{"formula": "ordered In0.2Al0.8Sb", "sg": "Cm, No. 8", "xc": "r²SCAN+rVV10+SOC", "formation energy [eV/atom]": -0.23}
{"formula": "In2GaAl3P6", "sg": "C222", "xc": "r²SCAN", "formation energy [eV/atom]": -0.57}
{"formula": "N6Nb2WZr3", "sg": "P3m1, No. 156", "xc": "HSE06", "formation energy [eV/atom]": -1.25}
{"formula": "Ir3RuSc4", "sg": "Im-3m, No. 229", "xc": "PET-OMAD-S (machine-learned potential)", "formation energy [eV/atom]": -0.92}
{"formula": "CdF4Tl2", "sg": "I4/mmm, No. 139", "xc": "r²SCAN", "formation energy [eV/atom]": -2.12}
{"formula": "AuLuSTe", "sg": "R-3m, No. 166", "xc": "r²SCAN+D3(BJ)", "formation energy [eV/atom]": -1.17}
{"formula": "CdO4Sn3", "sg": "Amm2, No. 38", "xc": "r²SCAN", "remark": "doubtful: it includes the strain energy of another functional's geometry", "formation energy [eV/atom]": -1.32}
{"formula": "I2Mg", "sg": "R-3m, No. 166", "measured": "I2Mg (P-3m1): formation enthalpy -364.1 kJ/mol, or -1.258 eV/atom (quoted from a thermochemical compilation)", "xc": "PET-MAD-S 1.6+D3(BJ) (machine-learned potential)", "formation energy [eV/atom]": -1.48}
{"formula": "A15 Ti3Hg", "sg": "Pm-3n", "xc": "r²SCAN", "formation energy [eV/atom]": -0.14}
{"formula": "Ga2GeZr", "sg": "I4/mmm, No. 139", "xc": "r²SCAN", "formation energy [eV/atom]": -0.42}
{"formula": "Ga3Pt2Y", "sg": "P6/mmm, No. 191", "xc": "MS2", "remark": "doubtful: it includes the strain energy of another functional's geometry", "formation energy [eV/atom]": -0.86}
{"formula": "CFN2Sc", "sg": "Cmcm, No. 63", "xc": "r²SCAN", "formation energy [eV/atom]": -1.73}
{"formula": "Au3Co", "sg": "R-3m, No. 166", "xc": "r²SCAN", "formation energy [eV/atom]": 0.14}
{"formula": "Bi3K4Pb2Sb", "sg": "Cm, No. 8", "xc": "HSE06", "formation energy [eV/atom]": -0.25}
{"formula": "Ag3InAl2Se6", "sg": "I-4", "xc": "mBEEF", "remark": "doubtful: it includes the strain energy of another functional's geometry", "formation energy [eV/atom]": -0.63}
{"formula": "BaBr2CdO2Pb", "sg": "Cm, No. 8", "xc": "r²SCAN", "formation energy [eV/atom]": -1.85}
{"formula": "Ca3SbCl3", "sg": "Pm-3m", "xc": "MACE-MPA-0 (machine-learned potential)", "formation energy [eV/atom]": -1.94}
{"formula": "AuCu2Nb3Zn6", "sg": "Cmmm, No. 65", "xc": "MACE-MPA-0 (machine-learned potential)", "formation energy [eV/atom]": -0.13}
{"formula": "HfK3Te6Zr2", "sg": "Cm, No. 8", "xc": "r²SCAN+SOC", "remark": "doubtful: it includes the strain energy of another functional's geometry", "formation energy [eV/atom]": -1.11}
{"formula": "Zn4SSeTe2", "sg": "Amm2", "xc": "PBEsol", "formation energy [eV/atom]": -0.53}
{"formula": "InY2Zn", "sg": "Amm2, No. 38", "xc": "PET-MAD-S 1.6 (machine-learned potential)", "formation energy [eV/atom]": -0.50}
{"formula": "NP3Pt2", "sg": "P21, No. 4", "xc": "r²SCAN", "formation energy [eV/atom]": -0.44}
{"formula": "CdMgSeTe2Zn", "sg": "C2, No. 5", "xc": "r²SCAN", "formation energy [eV/atom]": -0.82}
{"formula": "Zr2Sn", "sg": "P63/mmc", "xc": "MS0", "formation energy [eV/atom]": -0.60}
{"formula": "perovskite H3LiNi", "xc": "HSE06", "formation energy [eV/atom]": -0.28}
{"formula": "Mn3Pd2PtNi6", "sg": "C2/m", "xc": "HSE06", "remark": "doubtful: the cell isn't fully relaxed", "formation energy [eV/atom]": -0.41}
{"formula": "Ir5W3", "sg": "Amm2, No. 38", "xc": "LDA", "remark": "doubtful: it includes the strain energy of another functional's geometry", "formation energy [eV/atom]": -0.34}
{"formula": "ordered AlAs0.6Sb0.4", "sg": "R3m, No. 160", "xc": "PET-OMAD-S (machine-learned potential)", "formation energy [eV/atom]": -0.27}
{"formula": "ordered Cd2Sn0.5Si0.5O4", "sg": "P2/m, No. 10", "xc": "OFR2", "formation energy [eV/atom]": -1.57}
{"formula": "AlNaSi", "sg": "P-6m2, No. 187", "xc": "HSE06", "formation energy [eV/atom]": 0.01}
{"formula": "IrRu", "sg": "P3m1, No. 156", "xc": "SevenNet-l3i5 (machine-learned potential)", "formation energy [eV/atom]": 0.01}
{"formula": "Li2O4PbRb2", "sg": "C2/m, No. 12", "xc": "SCAN", "remark": "doubtful: it includes the strain energy of another functional's geometry", "formation energy [eV/atom]": -1.63}